Calculated properties

1. WC-type MoC: PBEsol (remark: without LO-TO splitting) ω_max(Γ) 609 cm⁻¹
2. InAuCuSn in P3m1: PBE mean atomic volume 21.2 Å³/atom
3. zinc-blende CdSe in F-43m: GW (G0W0 from PBEsol) theoretical band-gap energy 1.21 eV [experiment: band gap 1.7 eV (sphalerite, 300 K, direct)]
4. D022 TiAl3: PBE density of states within about 0.4 eV of the Fermi energy 0.449 states/eV per atom
5. K2NaRhF6 in Fm-3m: PBEsol Hill shear modulus 24.27 GPa, aggregate Young's modulus Y (VRH) 62.34 GPa, elastic constant C11 105.0 GPa, elastic constant C12 19.72 GPa, elastic constant C44 16.34 GPa
6. half-Heusler TiCoSb in F-43m, -1.2% biaxial strain in the (001) plane: PBEsol (remark: without LO-TO splitting) ω_max(Γ) 275 cm⁻¹ [experiment: unstrained TiCoSb (half-Heusler, F-43m): highest zone-centre phonon 264 cm⁻¹ (300 K, Raman spectroscopy)]
7. TiWN in P3m1: WC heat of formation -1.04 eV atom⁻¹
8. rutile-type OsO2, -4.5% biaxial strain in the (110) plane, other dimensions held: PBE density of states within about 0.2 eV of the Fermi energy 0.538 states/eV per atom, strain energy per atom 129.1 meV per atom, average in-plane stress (σ_xx + σ_yy)/2 (tensile > 0) -46.40 GPa
9. B2 LuAg: r²SCAN Debye temperature from elastic constants 219.1 K
10. VTaB2 in P-6m2, on the lattice of VTaC2: PBEsol bulk resistivity × MFP, c direction 21.06 10⁻¹⁶ Ω m²
11. GaAl3N4 in P-4m2, +3% uniaxial strain along [001]: PBE+D3(BJ) strain energy per atom 5.777 meV per atom, tension-positive uniaxial stress 5.699 GPa
12. CuIr in P-3m1: PBEsol mean atomic volume 13.0 Å³/atom
13. L11 AgSbTe2: PET-OMAD-S (machine-learned potential) (remark: without LO-TO splitting) ω_max(Γ) 147 cm⁻¹
14. B2 NiAl, at 2.5 GPa: r²SCAN density of states within about 0.2 eV of the Fermi energy 0.395 states/eV per atom, ⟨v_F⟩ 7.608 10⁵ m/s
15. CuInO2 in R-3m, on the lattice of CuRhO2: vdW-DF-cx (remark: doubtful) hole effective mass (harmonic mean over directions) 0.925 m_0
16. trigonal BaSi2 in P-3m1: PBEsol density of states within about 0.2 eV of the Fermi energy 0.358 states/eV per atom, ⟨v_F⟩ 5.897 10⁵ m/s, Drude plasma energy ħω_p averaged over directions 4.075 eV, basal-plane Drude plasma energy ħω_p 4.361 eV, ω_p ∥ c 3.432 eV, direction-averaged ρλ 20.61 10⁻¹⁶ Ω m²